Computed values

ordered PbS0.75Se0.25 (P2_1/m), (010) face, t_film = 6.3 Å by DFT-HSE06 => electron affinity χ 3.68 eV
YNiAl4Ge2 (R-3m) by DFT-r2SCAN => unit-cell parameter a 4.070 Å, lattice parameter c 30.86 Å, crystallographic density Dx 4.510 g/cm^3, average nearest-neighbor distance ⟨dNN⟩ 2.510 Å, shortest nearest-neighbor distance 2.378 Å [lab value: a = 4.083, c = 30.845 Å (polycrystal, Guinier powder X-ray diffraction)]
CoPt3 (Pm-3m) by DFT-HSE06 => average DOS within approximately ±0.4 eV of the Fermi level 0.521 states/eV per atom, spin polarisation near the Fermi level 0.90 %, largest atomic spin magnetic moment 2.458 μB [lab value: ordered moment = 1.64 μB (for Co, polarized neutron diffraction)]
Hf3ZrS2Se6 (Pm) by mTASK => calculated band-gap energy 1.41 eV
ScCo2Ga3 (Cmcm) by vdW-DF-cx => average volume per atom 14.5 Å3/atom
scheelite-type ScVO4, neutral O vacancy (Vac_O), 24-atom supercell, referenced to the pure elements by DFT-r2SCAN => defect formation enthalpy ΔHf 4.43 eV
orthorhombic Cu2GeSe3 by DFT-r2SCAN => average DOS within approximately ±0.2 eV of the Fermi level 0.128 states/eV per atom
Na2CaMgBr6 (R3) by DFT-PBEsol => average electron effective mass 0.31 m_e
TiRu3O8 (P2/m), neutral Ti vacancy (V_Ti), 48-atom simulation cell by DFT-HSE06 => average DOS within approximately ±0.4 eV of the Fermi level 0.324 states/eV per atom
Ag9Cu9Al16In2 (Cm), middle one of the dopant pairs by PET-OMat-S (machine-learned potential) => E(pair) − E(isolated defects) -0.089 eV
MnAl4 (I4/m) by MACE-MPA-0 (machine-learned potential) => formation energy from the elements -0.17 eV/atom [lab value: MnAl4 (phase not stated): formation enthalpy = -20.6 kcal/mol (298 K)]
PdZrSb2, (100)-oriented film, around 8 Å in thickness, indices relative to the ordered structure's axes by DFT-PBEsol => calculated band-gap energy 0.00 eV
AlZn5SeTe5 (P1), two solute atoms far from each other by DFT-HSE06 => calculated largest energy gap near the Fermi level 1.688 eV, calculated highest occupied to lowest unoccupied eigenvalue gap 0.000 eV
Sc4Ru3Si (P4/mmm), (110) surface, 6.9 Å film by r2SCAN+SOC => average DOS within approximately ±0.2 eV of the Fermi level 0.769 states/eV per atom
ordered Hf1.5Ti1.5CN2 (P4mm), Se substitutional on N (Se_N) (site 3 of 4), site fraction 1/16 by DFT-PBEsol => average DOS within approximately ±0.4 eV of the Fermi level 0.255 states/eV per atom
Ra2SrPo3 (P-3m1), (10-10) face, t_film = 4.4 Å by DFT-HSE06 => calculated minimum direct band gap 0.652 eV